crystal & symmetry & system & experiment & functional & remark & result \\
\hline
27R-SiC & R3m & +3.6% uniaxial strain along [1-100], other dimensions held & - & Tersoff (force field) & - & energy relative to the unstrained cell 20.34 meV/atom; uniaxial stress, positive in tension 17.50 GPa \\
CdHgTe2 & P3m1 & at 1.5 GPa & - & GGA-PBEsol & doubtful: the gap is so narrow that the bands may be crossed or inverted & calculated smallest direct gap 0.021 eV \\
La$_2$TiFeO$_6$ & P4/mmm, #123 & - & - & GGA-PBE & - & lattice constant a 3.905 Å; lattice constant c 7.950 Å; density 6.541 g/cm³; mean distance to the nearest neighbour 2.096 Å \\
monoclinic B$_2$MnNiP$_2$ & Pm & - & - & GGA-PBE & - & magnetic moment 0.34 μB/atom \\
Cs$_2$SnBr$_2$I$_4$ & Imm2, #44 & - & Cs2SnBr2I4 (alloy, Fm-3m): band gap = 1.4 eV (film, from diffuse reflectance spectra) & HSE06@PBE & - & calculated band gap 1.25 eV \\
InGa$_3$Al$_2$N$_6$ & P3m1, #156 & - & - & PET-MAD-S 1.6 (machine-learned potential) & - & shear modulus (Hill average) 97.79 GPa; Young's modulus (Hill average) 248.9 GPa; elastic constant C11 324.9 GPa; elastic constant C12 120.5 GPa; elastic constant C13 98.10 GPa; elastic constant C33 361.4 GPa \\
CdZnTe$_2$ & P$\bar{4}$m2, #115 & - & - & r²SCAN & - & lowest optical phonon at the zone centre (negative if imaginary) 44.84 cm⁻¹ \\
Ge$_5$C$_3$ & P$\bar{4}$3m, #215 & under uniaxial strain of +2% in the [001] direction & - & GGA-PBEsol & - & lowest optical phonon at the zone centre (negative if imaginary) 138.5 cm⁻¹ \\
PbCuO$_2$ & P4mm, #99 & - & - & rev-vdW-DF2 & - & density 8.439 g/cm³; mean distance to the nearest neighbour 2.077 Å; lattice constant a 3.906 Å; lattice constant c 3.905 Å; mean distance from the Cu site to its 4 nearest neighbours 1.966 Å \\
cubic SrZrO$_3$ & - & under 7.5 GPa pressure & SrZrO3 (Pnma) at ambient pressure: volume = 13.79 Å³/atom (diffraction) & GGA-PBE & - & volume 13.9 Å³/atom \\
La2YScO6 & Amm2 & - & - & WC & - & calculated band gap 3.29 eV \\
In$_8$P$_5$As$_3$ & Pm, #6 & [100] axis strained by +2.4%, remaining dimensions unchanged & - & LDA & - & calculated band gap 0.00 eV \\
NaLi$_2$O$_3$ & Amm2, #38 & - & - & HSE06@PBE & - & calculated smallest direct gap 4.776 eV \\
In$_4$Te$_2$SeS & P3m1, #156 & -0.75% biaxial strain parallel to (0001) & - & PBE+D3(BJ) & - & energy relative to the unstrained cell 0.967 meV/atom; mean in-plane stress, positive in tension -0.513 GPa \\
ZnMn$_2$Se$_4$ & Fd$\bar{3}$m, #227 & +1.2% biaxial strain parallel to (001) & - & GGA-PBE & - & volume 21.9 Å³/atom \\
CoNiO2 & R-3m & +1.5% uniaxial strain along [0001] & - & PET-OMat-S (machine-learned potential) & - & volume 9.7 Å³/atom \\
PbO & Pmn2$_1$, #31 & fixed SnO cell & unstrained PbO (P4/nmm): smallest direct gap = 2.84 eV (300 K, optical absorption) & HSE06@PBE & - & calculated smallest direct gap 2.543 eV \\
FePtPdNi & Pmmm & - & - & SevenNet-l3i5 (machine-learned potential) & - & shear modulus (Hill average) 60.15 GPa; Young's modulus (Hill average) 161.6 GPa \\
cubic SrRuO3 & Pm-3m & - & - & GGA-PBE & doubtful: it includes the strain energy of another functional's geometry & formation energy -1.76 eV/atom \\
W$_4$SeTe$_7$ & P3m1, #156 & [1$\bar{1}$00] axis strained by -3%, remaining dimensions unchanged & - & HSE06@PBE & - & calculated band gap 0.93 eV \\
ScInN$_2$ & R$\bar{3}$m, #166 & - & - & GGA-PBEsol & - & lattice constant a 3.248 Å; lattice constant c 15.55 Å; density 6.582 g/cm³; mean distance to the nearest neighbour 2.261 Å; shortest distance from N to its first shell of neighbours 2.241 Å; longest distance from N to its first shell of neighbours 2.319 Å \\
Pt$_2$GeSi & P4/mmm, #123 & under 8 GPa pressure & - & GGA-PBE & - & density of states within about 0.2 eV of the Fermi level 0.473 states/eV per atom; mean Fermi velocity 6.965 10⁵ m/s \\
BaAl$_2$ZrO$_6$ & R32, #155 & - & - & GGA-PBE & - & electron effective mass 1.18 m_e \\
Sn$_2$NBr & - & sheet, uniaxial strain ε$_{yy}$ = -0.8%, y in-plane and ⊥ shortest lattice vector & - & WC & - & electron affinity 4.93 eV \\